Q: What does GW (G₀W₀@PBE) give for wurtzite BAs in P63mc (+2% biaxial strain in the (0001) plane)?
A: The calculated band gap is 1.64 eV.
Experimentally, unstrained BAs (zincblende, F-43m) has a band gap of 1.82 eV.

Q: What does PBEsol give for LiMnPO$_{4}$ (LMP) in #62 (remark: not the ground state)?
A: The calculated band gap is 1.97 eV.

Q: What does LDA give for Zn$_{2}$SSe in #156 (-1% uniaxial strain along [0001])?
A: The calculated lowest direct band-gap energy E$_{dir}$ is 1.311 eV.

Task: estimate the PBE result for MgPb$_{2}$S$_{2}$Se in #44 (+1.5% biaxial strain in the (100) plane).
Answer: maximum first-shell bond length around lead 3.179 Å and perpendicular strain ε$_{⊥}$ along the (100) normal -0.963 %

Q: What does GW (G₀W₀@PBE) give for zinc-blende SiGe in F-43m?
A: The calculated band gap is 1.04 eV.
Measurements on Si0.5Ge0.5 (alloy, amorphous) find an optical gap of 1.45 eV (film, hydrogenated a-Si,Ge:H, about 50 at.% Ge, glow discharge, Tauc plot).

Task: estimate the r2SCAN+rVV10 result for the tin silicide SnSi$_{7}$ in #121.
Answer: direction-averaged hole mass m$_{h}$ (harmonic mean) 0.203 m₀, G$_{H}$ 60.35 GPa, Young's modulus (Voigt–Reuss–Hill average) 147.8 GPa, second-order elastic constant C$_{11}$ 150.7 GPa and second-order elastic constant C$_{12}$ 58.86 GPa

Task: estimate the PET-OMat-S (machine-learned potential) result for the Co-Ni-Al compound CoNiAl$_{2}$ in #123 (+2% biaxial strain in the (001) plane).
Answer: strain energy E$_{s}$ 2.807 meV atom⁻¹ and mean biaxial stress (tension positive) 2.144 GPa

Task: estimate the PBE result for the Nb-Mn-Co-Al compound NbMnCoAl in #216.
Answer: unit-cell edge length a 5.942 Å, mass density 7.402 g cm⁻³ and mean nearest-neighbour distance 2.573 Å

Task: estimate the r2SCAN+rVV10 result for WSeTe in Pnma (remark: doubtful: it includes the strain energy of another functional's geometry).
Answer: ΔH$_{f}$ -0.32 eV/atom

Q: What does PBE give for ZrGeO$_{4}$ (zirconium orthogermanate) in #113 (remark: without LO-TO splitting)?
A: The maximum zone-center phonon frequency (no LO-TO splitting) is 765 cm^-1.
In the lab, ZrGeO4 (I41/a) shows a highest zone-centre phonon of 802 cm⁻¹ (powder, Raman spectroscopy).

Q: What does rev-vdW-DF2 give for CrS$_{2}$ (chromium disulfide) in #164 (+1.6% biaxial strain in the (0001) plane)?
A: The net spin moment is 0.70 Bohr magnetons per atom.

Q: What does PBE give for β-LiRhO$_{2}$ (remark: without LO-TO splitting)?
A: The maximum zone-center phonon frequency (no LO-TO splitting) is 506 cm^-1.

Task: estimate the PBE+U result for Mn3Co9O16 in P-4m2.
Answer: net spin moment 0.07 Bohr magnetons per atom

Q: What does PBEsol give for GeSi$_{3}$O$_{8}$ in #65 (-1.6% biaxial strain in the (001) plane)?
A: The static dielectric constant is 10.7.

Task: estimate the PBEsol+SOC result for body-centered tetragonal elemental tin in #139.
Answer: V/N 26.4 Å³ per atom
Experimentally, it has a volume of 29.51 Å³/atom (diffraction).

Task: estimate the PBE result for the neodymium cobalt nickel boride NdCoNi$_{2}$B$_{4}$ in #6.
Answer: mass density 7.145 g cm⁻³, mean nearest-neighbour distance 1.995 Å, unit-cell edge length a 4.127 Å, cell parameter along the b axis 3.089 Å, c lattice constant 6.634 Å and interaxial angle β in the conventional cell 91.29 °

Q: What does r2SCAN give for CuO (copper(II) oxide) in #131 (+1.5% biaxial strain in the (001) plane, other dimensions held)?
A: The DOS within ~0.2 eV of E$_{F}$ is 0.550 states/eV per atom and the average electron speed at the Fermi level is 2.989 10⁵ m/s.

Task: estimate the HSE06 result for FeCr2S4 in Fd-3m (remark: doubtful: the run may have ended in a false, metastable or unconverged electronic or spin state).
Answer: highest spin moment of any atom 3.273 Bohr magnetons
Experimentally, it has an ordered moment of 3.69 μB (for Fe, at 4 K, by neutron diffraction, on a powder).

Task: estimate the PBE result for ScGa$_{2}$BP$_{4}$ in #6 (at 8 GPa).
Answer: maximum first-shell bond length around phosphorus 2.428 Å and volume strain ε$_{V}$ -8.997 %

Task: estimate the GFN1-xTB (tight binding) result for the niobium titanium molybdenum sulfide NbTi$_{2}$MoS$_{8}$ in #187 (+0.8% uniaxial strain along [11-20]).
Answer: V/N 17.0 Å³ per atom

Task: estimate the PBE result for Cs3Cl2Br in P-3m1.
Answer: ΔH$_{f}$ -1.91 eV/atom

Q: What does r2SCAN give for the Gd-Pd-Pb compound Gd$_{2}$Pd$_{2}$Pb in #127?
A: The DOS within ~0.2 eV of E$_{F}$ is 0.502 states/eV per atom, the spin polarization around the Fermi energy is 23.88 % and the highest spin moment of any atom is 6.850 Bohr magnetons.

Task: estimate the PBEsol result for HfTiO$_{4}$ (hafnium titanate) in #47 (+2.25% shear strain between [100] and [001]).
Answer: mean nearest-neighbour distance 1.991 Å, distance from hafnium to the closest atom in its first coordination shell 2.021 Å and maximum first-shell bond length around hafnium 2.082 Å

Q: What does AM05 give for Ge4SSeTe2 in Pm (-1.5% biaxial strain in the (010) plane)?
A: The strain energy E$_{s}$ is 2.990 meV atom⁻¹ and the mean biaxial stress (tension positive) is -1.360 GPa.